formula & symmetry & theory & result & experimental value \\
\hline
Zn$_2$AsN$_3$ & Cmc2$_1$ & HSE06 & calculated least direct gap 3.18 eV; density 5.95 g/cm³; energy above competing phases 82 meV/atom & - \\
3C-SiC & F-43m & r2SCAN+rVV10 & shear modulus 203 GPa; Young's modulus 470 GPa & shear modulus = 192 GPa (zinc blende (3C, beta), quoted earlier experiment), Young's modulus = 420 GPa (β) \\
CsCl-type LaMg & - & r²SCAN & shear modulus 21 GPa; Young's modulus 53 GPa & - \\
K$_2$BaTiO$_4$ & Pnma & HSE06+D3 & volume 17.1 Å³/atom & - \\
NbVTe2Cl6O2F8 & Cm & r2SCAN+rVV10 & density 3.63 g/cm³; energy above competing phases 34 meV/atom; cohesive energy 3.97 eV/atom & - \\
(001) Cu$_6$Zn$_6$Ge surface & I4/mmm & r²SCAN & work function 4.94 eV & - \\
Ti$_3$ON$_3$ & I$\bar{4}$3m & r²SCAN & spread of the superconducting gap over the Fermi surface in r2SCAN, with any correction for spin-orbit coupling 20 %; London penetration depth without defects in r2SCAN, with any correction for spin-orbit coupling 119 nm; coherence length without defects in r2SCAN, with any correction for spin-orbit coupling 63 nm; product of λ and the phonons' mean square energy in r2SCAN, with any correction for spin-orbit coupling 1044 meV²; logarithmic mean energy of the phonons that couple in r2SCAN, with any correction for spin-orbit coupling 33.6 meV & - \\
Li$_{14}$Mg$_4$Cd$_2$ZnSi$_7$Te$_{28}$ & Cm & r²SCAN & density 4.14 g/cm³; energy above competing phases 7 meV/atom; cohesive energy 3.00 eV/atom & - \\